- tetragonal Hf<sub>5</sub>Ru<sub>4</sub>Co (space group P4/mmm): GGA-PBEsol cell volume per atom 16.2 Å^3/atom
- orthorhombic MnFePt<sub>2</sub>Ni<sub>4</sub> (space group Pmm2), under biaxial strain of -0.8% in the (001) plane: CHGNet 0.3.0 (machine-learned potential) cell volume per atom 12.4 Å^3/atom
- monoclinic Sr<sub>3</sub>Mg<sub>2</sub>P<sub>4</sub> (space group C2/m): vdW-DF2 cell volume per atom 25.8 Å^3/atom
- L12 TiPd3 (space group Pm-3m): HSE06 cell volume per atom 14.7 Å^3/atom [measured: volume 13.94 Å³/atom (diffraction)]
- La3Ni4Ga2 (space group C2/m): GGA-PBEsol cell volume per atom 18.9 Å^3/atom [measured: volume 19.89 Å³/atom (diffraction)]
- orthorhombic FeCu<sub>2</sub> (space group Fmmm): PET-OMat-S (machine-learned potential) (remark: not the ground state) cell volume per atom 11.9 Å^3/atom
- NbCrMo4 (space group Cmmm): r²SCAN cell volume per atom 15.3 Å^3/atom
- defect chalcopyrite HgGa2Se4 (space group I-4), +2% uniaxial strain along [001]: r²SCAN cell volume per atom 26.3 Å^3/atom
- SrIr2P2 (space group I4/mmm), +1.5% uniaxial strain along [110]: SG4 cell volume per atom 18.2 Å^3/atom
- orthorhombic Ta<sub>3</sub>W<sub>2</sub>Mo<sub>3</sub> (space group Immm), uniaxially strained by +0.8% along [010]: MACE-MPA-0 (machine-learned potential) cell volume per atom 16.7 Å^3/atom
- rhombohedral Ta<sub>3</sub>Nb<sub>4</sub>C<sub>2</sub>N<sub>5</sub> (space group R3m), P = 12 GPa: r²SCAN cell volume per atom 10.5 Å^3/atom
- cubic Sc<sub>2</sub>RuAu (space group Fm-3m): PET-OMAD-S (machine-learned potential) cell volume per atom 17.2 Å^3/atom
- tetragonal Ca<sub>2</sub>Pd<sub>4</sub>As<sub>3</sub>Sb (space group P-4m2): GGA-PBEsol cell volume per atom 19.4 Å^3/atom
- rhombohedral Si<sub>3</sub>Mo<sub>2</sub>C<sub>2</sub>N<sub>3</sub> (space group R3m), P = 16 GPa: r²SCAN cell volume per atom 8.4 Å^3/atom
- rhombohedral Cu<sub>6</sub>Pb (space group R-3m): r²SCAN cell volume per atom 13.9 Å^3/atom
- rhombohedral TiV<sub>3</sub>C<sub>3</sub> (space group R3m), under biaxial strain of +3% in the (0001) plane: CHGNet 0.3.0 (machine-learned potential) cell volume per atom 10.6 Å^3/atom
- triclinic C<sub>2</sub>H<sub>7</sub>N<sub>3</sub>O<sub>2</sub> (space group P-1): HSE06+D3 cell volume per atom 7.8 Å^3/atom [measured: volume 7.98 Å³/atom (293 K, diffraction)]
- monoclinic C<sub>4</sub>H<sub>3</sub>BrN<sub>2</sub> (space group P2<sub>1</sub>/c): PET-OMat-S+D3(BJ) (machine-learned potential) cell volume per atom 12.3 Å^3/atom [measured: volume 12.61 Å³/atom (193 K, diffraction)]
- rhombohedral Hg<sub>2</sub>STe (space group R3m): GGA-PBEsol cell volume per atom 29.9 Å^3/atom
- orthorhombic AuRhGeS<sub>4</sub> (space group Imma): r²SCAN cell volume per atom 18.5 Å^3/atom
- rhombohedral Y<sub>5</sub>Ti<sub>3</sub>N<sub>8</sub> (space group R-3m), uniaxially strained by -1.6% along [1-100]: HSE06 cell volume per atom 12.1 Å^3/atom
- hexagonal Zr<sub>3</sub>IrPdIn<sub>3</sub> (space group P-6): SevenNet-l3i5 (machine-learned potential) cell volume per atom 20.9 Å^3/atom
- monoclinic V<sub>3</sub>Co<sub>7</sub> (space group C2/m), under biaxial strain of -1% in the (100) plane: r²SCAN cell volume per atom 10.6 Å^3/atom
- Al3VC2P2 (space group P-3m1): HSE06 cell volume per atom 11.8 Å^3/atom
- Fr2NiH4 (space group I4/mmm), at 1.5 GPa: r²SCAN+rVV10 cell volume per atom 21.4 Å^3/atom
- PdSe2 (space group Pnnm): r²SCAN cell volume per atom 20.8 Å^3/atom [measured: PdSe2 (Pbca): volume 21.20 Å³/atom (diffraction)]
- rhombohedral SrIn<sub>2</sub>CdCl<sub>6</sub> (space group R3): r²SCAN cell volume per atom 30.6 Å^3/atom
- tetragonal SrMoS<sub>4</sub> (space group I4<sub>1</sub>/amd), under biaxial strain of +3% in the (001) plane: GGA-PBEsol cell volume per atom 29.4 Å^3/atom
- tetragonal FeAu (space group P4/mmm): r²SCAN cell volume per atom 15.0 Å^3/atom
- cubic KYbBr<sub>3</sub> (space group Pm-3m), under biaxial strain of -0.75% in the (111) plane: GGA-PBEsol cell volume per atom 34.0 Å^3/atom
- rhombohedral In<sub>4</sub>AlP<sub>4</sub>Sb (space group R3m), uniaxially strained by -1% along [0001]: MACE-MPA-0 (machine-learned potential) cell volume per atom 26.8 Å^3/atom
- tetragonal CS<sub>2</sub> (space group P4<sub>2</sub>/mnm): rVV10 cell volume per atom 25.8 Å^3/atom